Computed values

crystal, space group, measured, theory, volume per atom [Å^3/atom]
NaC8, "R3m, rhombohedral", -, r²SCAN+rVV10, 11
BeV2Ti2C4, "P3m1, trigonal", -, r2SCAN, 9
Ce2Ba3O7, "Cmc2_1, orthorhombic", -, r2SCAN, 18
LaB2N3, "Cmc2_1, orthorhombic", -, r2SCAN, 11
Al2Be2Cu2Co3, "I4/mmm, tetragonal", -, r2SCAN, 10
Tl6RhSr, "P4/mmm, tetragonal", -, r2SCAN, 29
GaZr, "I4_1/amd, tetragonal", -, r2SCAN, 23
rhombohedral cuprous iodide, "R-3m, rhombohedral", CuI (F-43m): volume = 29.08 Å³/atom (diffraction), r²SCAN+D4, 27
BaHgO2, R-3m, BaHgO2 (P6322): volume = 20.59 Å³/atom (diffraction), HSE06, 24
PtPbS, "R3, rhombohedral", -, HSE06, 20
hexagonal Ge2Sb2TeSe4, -, -, r²SCAN+D4, 26
Nb3O4N2Br, "Pmm2, orthorhombic", -, r²SCAN+rVV10, 16
Pt2LiB2, "I4/mmm, tetragonal", -, PBEsol, 12
NbAlAs, P4/nmm, -, r2SCAN, 17
AuBa3, "Immm, orthorhombic", -, PBEsol, 50
CuYLu2, "P4/mmm, tetragonal", -, PBEsol, 24
LaSbSe, "I4/mmm, tetragonal", -, PBEsol, 27
Y2MgCBr4, R-3m, -, r²SCAN+rVV10, 25
BeZnTe2, "I-42d, tetragonal", -, r²SCAN+rVV10, 25
Ga5Ni7Nb2, "P-3m1, trigonal", -, r2SCAN, 13
CaF2-type platinum dialuminide, -, volume = 17.20 Å³/atom (diffraction), r2SCAN, 17
BiLi2Se2Br, "R3m, rhombohedral", -, r2SCAN, 26
AlLaGeSe4, "Ama2, orthorhombic", -, r2SCAN, 27
K2P3, "Fmmm, orthorhombic", -, r²SCAN+rVV10, 28
Ir4BaSb12, "Im-3, cubic", -, r2SCAN, 25
ScBa2HO3, "P4/nmm, tetragonal", -, r²SCAN+rVV10, 17
BeKBO3, "Cc, monoclinic", -, r²SCAN+rVV10, 13
NbNBr2, Cmcm, -, r²SCAN+D4, 31
MgCuAl2, Cmcm, volume = 16.55 Å³/atom (diffraction), r2SCAN, 16
CsZn4SnAs2, P4/mmm, -, r2SCAN, 24
In3MgCa2, "P3m1, trigonal", -, PBEsol, 26
Sc2AsS, R-3m, -, r2SCAN, 19